Calculated properties

We ran PBE0@PBE on triclinic AsPF$_{10}$ [P$\bar{1}$] and found that its calculated smallest direct gap is 7.317 eV.
We ran revPBE+SOC on tetragonal SrCdPF [P4/nmm] and found that its calculated smallest direct gap is 1.332 eV.
When monoclinic ordered Mg$_{0.5}$Zn$_{0.5}$O [Pm] is calculated with HSE06@PBE, the calculated smallest direct gap is 4.002 eV. Experiment gives Mg0.5Zn0.5O (alloy, P63mc) a band gap of 4.5 eV (film).
When NaCl-type CaTe is calculated with GW (G0W0@PBE), the calculated smallest direct gap is 4.009 eV.
We ran DFT-LDA on tetragonal ordered Hf$_{0.5}$Ti$_{0.5}$O$_2$ [I$\bar{4}$m2] (pressurized to 5 GPa) and found that its calculated smallest direct gap is 2.543 eV.
When orthorhombic FeBi$_2$S$_4$ [Pnma] (pressurized to 3 GPa) is calculated with RPBE (remark: doubtful), the calculated smallest direct gap is 0.436 eV.
We ran GW (G0W0@PBE) on trigonal ordered Cd$_{0.5}$Zn$_{0.5}$S [P3m1] and found that its calculated smallest direct gap is 2.272 eV.
We ran HSEsol on HgZn2S2Se [P3m1] and found that its calculated smallest direct gap is 0.434 eV.
We ran HSE06@PBE on a sheet of SnZnSe2 and found that its calculated smallest direct gap is 2.244 eV.
We ran HSE06@PBE on In3Ga3WO12 [R3] (+1% biaxial strain in the (0001) plane) and found that its calculated smallest direct gap is 3.494 eV.
When tetragonal CaPbZr$_2$O$_6$ [P4mm] is calculated with HSE06@PBE, the calculated smallest direct gap is 4.925 eV.
When monoclinic TaVO$_5$ [P2/m] (pressurized to 10 GPa) is calculated with DFT-LDA, the calculated smallest direct gap is 1.631 eV.